| compound | symmetry | case | theory | remark | computed E_g^dir [eV] | observed |
|---|---|---|---|---|---|---|
| thorium germanate | I41/amd | -2% uniaxial strain along [100] | GGA-PBEsol | - | 3.989 | - |
| BiSbSe2Br2 | P21/m | - | PBE+D3 | - | 1.439 | - |
| CdSnSSe | R3m | on the lattice of PbSnSSe | PBE0 | - | 1.459 | - |
| BaAl2B2O7 | R32 | +1.5% biaxial strain in the (0001) plane | revPBE+D3 | - | 4.997 | unstrained BaAl2B2O7 (R32): optical gap 6.19 eV |
| ordered Ga0.25In0.75N | Pmm2 | - | r²SCAN+rVV10 | doubtful: the gap is so narrow that the bands may be crossed or inverted | 0.252 | - |
| sodium lutetium sulfide | R-3m | +2.4% shear strain between [1-100] and [11-20] | HSE06@PBE | - | 4.335 | - |
| RbInZr2O6 | I-42m | at 2 GPa | revPBE | - | 1.567 | - |
| Ca2FeI6 | Fm-3m | on the lattice of Sr2FeI6 | DFT-LDA | doubtful: the gap is so narrow that the bands may be crossed or inverted | 0.424 | - |
| ordered Ge0.75Si0.25 | P-4m2 | -1% uniaxial strain along [001] | HSE06@PBE | - | 1.067 | - |
| CaPbZr2O6 | Pmm2 | - | GGA-PBE | - | 3.385 | - |
| cubic CaTiO3 | Pm-3m | - | DFT-LDA | - | 2.271 | CaTiO3 (orthorhombic perovskite, Pnma): smallest direct gap 3.5 eV (Gamma-Gamma, approximate) |
| ScGe2SbS5 | - | two-dimensional structure | HSE | - | 1.169 | - |
| InGaSSe | Pm | -0.75% uniaxial strain along [100] | PBE0@PBE | - | 2.152 | - |
| SnSi7 | Pm | +0.75% biaxial strain in the (100) plane | HSE03 | - | 0.488 | - |
| La2OSe2 | P21/c | -1.6% biaxial strain in the (001) plane | GGA-PBEsol | - | 2.083 | - |
| copper scandium oxide | P63/mmc | on the lattice of CuGaO2 | GGA-PBE | - | 2.001 | unstrained CuScO2 (3-layer polytype, R-3m): optical gap 3.88 eV (powder, UV-vis absorption spectra) |